According to HSE06 with independent particles, ScVO4 (P2/c) (wavelength: 193) has an α at 193 nm based on the HSE06 electronic structure of 76.97 per μm, an ion-clamped IPA dielectric constant computed on HSE06 bands of 5.42 and an Abbe number from the HSE06 band structure of 17.7.
According to DFT (r2SCAN), A15 SnNb3 has a formation enthalpy of -0.23 eV/atom. As measured, NbSn0.3333 (alloy, Pm-3n) has a formation enthalpy of -21.59 kJ/mol (298 K, Knudsen effusion mass spectrometry at high temperature).
At the PBE0 level, LuBO3 (P6_3/m, No. 176) shows a formation enthalpy of -3.16 eV/atom.
At the DFT (r2SCAN) level, FeMnPb6TlSi6O21 (R-3, No. 148) shows a magnetization M of 0.00 μB/atom.
At the DFT (r2SCAN) level, Ag2Mn (P4/nmm, No. 129) shows a crystallographic density Dx of 9.03 g/cm³, a formation energy with respect to competing phases of 52 meV/atom, an energy of cohesion of 2.95 eV/atom and a density of states at the Fermi level of 0.33 per eV per atom.
At the r2SCAN+U level, MoInO3 (R-3, No. 148) shows a magnetization M of 0.00 μB/atom.
According to hybrid DFT (HSE06), Lu2O2(SO4) (C2/c) has a calculated E_gap of 7.27 eV.
According to hybrid DFT (HSE06), Zr2CaO2N2 (R-3m, No. 166) has a highest Γ-point phonon frequency without LO–TO splitting (HSE06) of 780 cm⁻¹, a band strength A of the most intense infrared absorption with the HSE06 hybrid functional of 4658 km/mol per formula unit, a HSE06 total integrated infrared absorption intensity per unit volume of 87.62 km/mol per Å³, a HSE06-calculated ratio of the strongest infrared line's strength to the summed strength of all lines of 52 % and a frequency ω of the mode with the highest IR intensity at the HSE06 level of 543 cm⁻¹.
According to Boltzmann equation in r2SCAN, CuAs2 (P2_1/c, No. 14) (temperature: 300) has an isotropic average of the lattice thermal conductivity tensor at 300 K (Boltzmann transport, r2SCAN meta-GGA) of 2.25 W/mK, a lowest principal lattice thermal conductivity at 300 K from the phonon Boltzmann equation with r2SCAN force constants of 1.90 W/mK, a max-to-min anisotropy ratio of the phonon thermal conductivity at 300 K from r²SCAN BTE calculations of 1.37, a mean relative phonon linewidth at 300 K (BTE, r2SCAN) of 4.22 % and a coherence fraction κC/(κP + κC) at 300 K from r2SCAN BTE calculations of 8.00 %.
According to DFT (PBEsol), PdNiP4 (P2/m, No. 10) has a formation enthalpy of -0.46 eV/atom.
According to r2SCAN+U, Pd2Ni2Ag6LiNaO12 (R3, No. 146) has a volume per atom of 11.8 A^3/atom.
According to Boltzmann equation in r2SCAN+U, CuAgO2 (I4_1/a, No. 88) (temperature: 300) has an average lattice thermal conductivity at 300 K from the Boltzmann transport equation with r2SCAN+U of 4.13 W/mK, a κ_lat along the lowest-conductivity axis (T = 300 K, BTE, r²SCAN+U) of 3.91 W/mK, a ratio of maximum to minimum directional lattice thermal conductivity at 300 K from the Boltzmann transport equation with r2SCAN+U of 1.17, an average phonon linewidth-to-frequency ratio at 300 K from the Boltzmann transport equation with r2SCAN+U of 1.55 % and a relative contribution of phonon coherences to the lattice thermal conductivity at 300 K (BTE, r2SCAN+U) of 8.00 %.